Computed values

crystal  symmetry  case  method  remark  result  experimental value
Pt2CuZn5  I4/mmm, tetragonal  -  GGA-PBEsol  -  E_form -0.35 eV atom⁻¹  -
BaBiSbO6  P312, trigonal  -  WC  doubtful: it includes the strain energy of another functional's geometry  E_form -1.69 eV atom⁻¹  -
PdAu  P-3m1, trigonal  -  WC  -  density of states N(E) averaged over approximately E_F ± 0.2 eV 1.079 states/eV per atom; average band velocity magnitude at E_F 3.364 10⁵ m/s  -
Cu2CdSiS4  I-42m, tetragonal  -  HSE06 hybrid DFT  -  length of lattice vector a 5.473 Å; c-axis lattice parameter 10.38 Å; ρ_calc 4.227 g/cm^3; average nearest-neighbor distance ⟨d_NN⟩ 2.240 Å; S–neighbour distance averaged over the 4 closest atoms 2.339 Å  Cu2CdSiS4 (wurtz-stannite, Pmn21): density = 4.258 g/cm³ (300 K, X-ray)
BaAu2Ni  R-3m, rhombohedral  -  GGA-PBEsol  -  density of states N(E) averaged over approximately E_F ± 0.2 eV 0.677 states/eV per atom; average band velocity magnitude at E_F 4.084 10⁵ m/s; shear modulus (VRH average) 26.61 GPa; VRH Young's modulus 70.17 GPa; elastic stiffness coefficient c11 131.9 GPa; elastic stiffness coefficient c12 50.82 GPa  -
InAl3P3Sb  P3m1, trigonal  -  r²SCAN50  -  calculated direct band gap 3.165 eV  -
BiInF4  C2/c, monoclinic  -  GGA-PBEsol  -  lowest optical-branch frequency at the BZ center (negative for an imaginary mode) -57.96 cm⁻¹; average ε_∞ 3.551; orientationally averaged refractive index in the long-wavelength limit 1.884  -
YTi2Fe3  P4/mmm, tetragonal  -  GGA-PBEsol  -  density of states N(E) averaged over approximately E_F ± 0.2 eV 0.806 states/eV per atom; shear modulus (VRH average) 64.21 GPa; VRH Young's modulus 169.8 GPa; elastic stiffness coefficient c11 301.1 GPa; elastic stiffness coefficient c12 82.44 GPa; elastic stiffness coefficient c13 95.19 GPa  -
TlPbI3  I4/mcm  -  HSE06 hybrid DFT  -  calculated direct band gap 2.126 eV  TlPbI3 (Cmcm): band gap = 2.3 eV
CeFeGe3  I4mm, tetragonal  -  LDA (VWN)  -  calculated bandgap 0.00 eV  band gap = 0 eV (a metal, no gap)
RbMgN3O6  R3, rhombohedral  -  r2SCAN meta-GGA  -  ρ_calc 2.974 g/cm^3; average nearest-neighbor distance ⟨d_NN⟩ 1.488 Å; length of lattice vector a 7.375 Å; c-axis lattice parameter 8.814 Å; average distance from the Rb site to its 12 nearest neighbors 3.021 Å  -
BaCaSe2  P6_3/mmc, hexagonal  fixed BaCaS2 cell  N12  -  lowest optical-branch frequency at the BZ center (negative for an imaginary mode) 70.11 cm⁻¹; average ε_∞ 6.052; orientationally averaged refractive index in the long-wavelength limit 2.460; Δn (n_e − n_o) 0.152  -
C5Ge4Si3  P3m1, trigonal  -  vdW-DF-cx  -  density of states N(E) averaged over approximately E_F ± 0.4 eV 0.154 states/eV per atom  -
Sr3As2  P-3m1  -  vdW-DF3-opt2  -  electron effective mass 0.45 m₀  -
BaAg2SiSeS3  Cm, monoclinic  -  GGA-PBEsol  -  E_form -0.89 eV atom⁻¹  -
HfAsN  P4/nmm  -  GGA-PBEsol  without LO-TO splitting  highest optical phonon frequency at Γ 689 cm⁻¹  -
Tl3ClBr2  P-3m1  -  DFT-LDA  -  elastic stiffness coefficient c33 31.72 GPa; elastic stiffness coefficient c44 20.45 GPa; ν_H 0.360; longitudinal sound speed in the polycrystalline material 2.416 km s⁻¹; v_t (polycrystal) 1.129 km s⁻¹; elastic Debye temperature θ_D 118.8 K  -
InCu4Sn  F-43m, cubic  -  PET-MAD-S 1.6 (machine-learned potential)  -  E_form 0.05 eV atom⁻¹  -
Co2NiAl  P4/mmm, tetragonal  uniaxial strain ε = -1% along [110]  r2SCAN meta-GGA  without LO-TO splitting  highest optical phonon frequency at Γ 364 cm⁻¹  -
BaN2  C2/c  on the lattice of RaN2  r2SCAN meta-GGA  -  lowest optical-branch frequency at the BZ center (negative for an imaginary mode) 70.84 cm⁻¹  -
Zn3CdO4  Pm-3m, cubic  -  RPA@r²SCAN  doubtful: the cell and its end members may not have kept one structure  energy of mixing ΔE_mix (reference states: ZnO and CdO, both in space group Fm-3m) 103.5 meV per atom  -
rock salt TaC  Fm-3m, cubic  sheared by +0.75% between the [001] and [110] axes  r2SCAN meta-GGA  doubtful  λ 0.982; electron MFP at 300 K 3.611 nm  unstrained TaC (Fm-3m): electron–phonon coupling constant = 0.62
ScSb3Se2Te4  R3m  -  r²SCAN+D3(BJ)  -  electron effective mass 0.16 m₀  -
CaSn2S3  P-3m1  on the lattice of CaSn2Se3  GGA-PBEsol  -  calculated bandgap 0.57 eV  -
Sr2Ir2AlSi  P4mm  -4.5% biaxial strain in the (001) plane  TM  -  V/N 22.8 Å³ per atom  -
MgTe  Fm-3m  -  GGA-PBEsol  -  E_form -0.83 eV atom⁻¹  MgTe (phase not stated): formation enthalpy = -209.3 kJ/mol (298.15 K)
MgHg4Te5  R3m, rhombohedral  -  GGA-PBEsol  -  lowest optical-branch frequency at the BZ center (negative for an imaginary mode) 15.84 cm⁻¹; mean κ_lat (T = 300 K) 1.456 W m⁻¹ K⁻¹; lattice thermal conductivity perpendicular to the c axis at 300 K 1.704 W m⁻¹ K⁻¹; average lattice thermal conductivity of the isotopically pure crystal at 300 K 1.463 W m⁻¹ K⁻¹  -
YAgTeSe  Cmm2, orthorhombic  -  optB88-vdW  -  E_form -1.14 eV atom⁻¹  -
CaPtFeSi2  I-4m2  -  optB88-vdW+SOC  -  density of states N(E) averaged over approximately E_F ± 0.2 eV 0.414 states/eV per atom  -
LaSr2Ca3  P4/mmm, tetragonal  -  GGA-PBEsol  -  V/N 42.8 Å³ per atom  -
Sr2YNbO6  C2/m  -  BEEF-vdW  doubtful  electron effective mass 0.90 m₀  -
YTa2Rh3  P4/mmm  -  GGA-PBEsol  -  E_form -0.48 eV atom⁻¹  -